Computed values

seligmannite (PbCuAsS3) was studied in PBE+D3, where its formation enthalpy equals -0.32 eV/atom. Within rVV10, hexagonal sodium antimonide (space group P6_3/mmc) is found to have a formation enthalpy of -0.46 eV/atom. Measurements on it find a formation enthalpy of -219.5 kJ/mol, or -0.5687 eV/atom (298 K). Within B3LYP, Na2ZnGe2Se6 (space group I4/mcm) is found to have a formation enthalpy of -0.74 eV/atom. kagome-staircase nickel orthovanadate was studied in HSE06+D3 (remark: D3 may have made this false), where its formation enthalpy equals -1.99 eV/atom. Within rev-vdW-DF2, alpha-MoSi2 (space group I4/mmm) is found to have a formation enthalpy of -0.47 eV/atom. As measured, MoSi2 (I4/mmm) has a formation enthalpy of -31 kcal/mol (298 K). TlSe-type thallium indium ditelluride was studied in DFT-LDA, where its formation enthalpy equals -0.31 eV/atom. Heusler Co2MnSi (space group Fm-3m) was studied in PET-OMat (a learned potential that was trained on PBE), at its own relaxed structure and not DFT's, where its formation enthalpy equals -0.43 eV/atom. In the lab, Co2MnSi (Fm-3m) shows a formation enthalpy of -169 kJ/mol (at 298 K, by direct synthesis calorimetry). Ti2Ga (space group P6_3/mmc) was studied in PET-OMat (a learned potential that was trained on PBE), at its own relaxed structure and not DFT's, where its formation enthalpy equals -0.41 eV/atom. Experiment gives Ti2Ga (P63/mmc) a formation enthalpy of -117 kJ/mol (give or take 0.015, by high-temperature direct synthesis calorimetry). Ag2In2GeSe6 (space group Cc) was studied in revPBE, where its formation enthalpy equals -0.35 eV/atom. lanthanum oxytelluride (space group I4/mmm) was studied in rVV10, where its formation enthalpy equals -3.14 eV/atom. Within revPBE+D3, NaSc(SeO3)2 (space group Pnma) is found to have a formation enthalpy of -1.70 eV/atom. Within revPBE, hexagonal cupric sulfide is found to have a formation enthalpy of -0.15 eV/atom. In experiments on it, the formation enthalpy is -53.1 kJ/mol (298 K). Within HSE06+D3, PtAs2 (space group Pa-3) is found to have a formation enthalpy of -0.69 eV/atom. In the lab, PtAs2 (Pa-3) shows a formation enthalpy of -176 kJ/mol (give or take 0.051, at 298 K, from decomposition pressures by torsion effusion). Within r2SCAN+D4, NdPt2 (space group Fd-3m) is found to have a formation enthalpy of -1.13 eV/atom. Experiment gives it a formation enthalpy of -293.8 kJ/mol (powder, direct synthesis calorimetry). Within RPBE, orthorhombic cesium lead tribromide (space group Pnma) is found to have a formation enthalpy of -1.33 eV/atom. PtS (space group P42/mmc) was studied in PBE+D3, where its formation enthalpy equals -0.42 eV/atom. Measurements on PtS (P42/mmc) find a formation enthalpy of -83.7 kJ/mol (powder, 298 K).